First-principles data

* monoclinic LiAsSe2(110) surface (No. 12), 5.4 Å film: HSE06+D3(BJ) calculated minimum vertical band gap 0.656 eV; vs observed: bulk LiAsSe2 (Cc): band gap = 1.06 eV (powder)
* monoclinic lead tin oxide (PbSnO2) (No. 11), sheet, 2 layers: rev-vdW-DF2 calculated minimum vertical band gap 1.974 eV